Computed values

monazite-type SrCrO4 by DFT-PBEsol => calculated band gap 2.80 eV [lab value: band gap = 2.45 eV (monazite-type, optical absorption)]
Hf2SnC MAX phase (P63/mmc, hexagonal) by RPBE => volume 17.9 Å³/atom
hexagonal HfB2 by BEEF-vdW => isotropic shear modulus 245 GPa, isotropic Young's modulus 557 GPa, isotropic Poisson's ratio 0.138, elastic constant C11 602 GPa, elastic constant C12 68.1 GPa, elastic constant C13 130 GPa [lab value: shear modulus = 223 GPa (ceramic), Young's modulus = 500 GPa (AlB2 type), Poisson's ratio = 0.12 (polycrystal)]
TbPO4 (I41/amd, tetragonal) by optB86b-vdW => volume 12.1 Å³/atom [lab value: volume = 12.19 Å³/atom (diffraction)]
phenacite-type Li2MoO4 by revPBE => formation energy -2.12 eV/atom [lab value: formation enthalpy = -363.36 kcal/mol (298 K)]
TbMnO3 (Pnma, orthorhombic) by rev-vdW-DF2 => lattice constant a 5.864 Å, lattice constant b 7.349 Å, lattice constant c 5.246 Å [lab value: a = 5.856, b = 7.401, c = 5.302 Å (diffraction, on the paper's own axes)]
B2 MgAg by r2SCANh => isotropic shear modulus 29.1 GPa, isotropic Young's modulus 76.6 GPa, isotropic Poisson's ratio 0.318, elastic constant C11 85.6 GPa, elastic constant C12 62.7 GPa, elastic constant C13 62.7 GPa [lab value: C11 = 85 GPa, C12 = 59.3 GPa (beta', single crystal, 77 K)]
Ba4B11O20F (Cmc21, orthorhombic) by DFT-HSE06 => lattice constant a 18.868 Å, lattice constant b 10.768 Å, lattice constant c 8.672 Å [lab value: a = 18.811, b = 10.715, c = 8.603 Å (296 K, diffraction, on the paper's own axes)]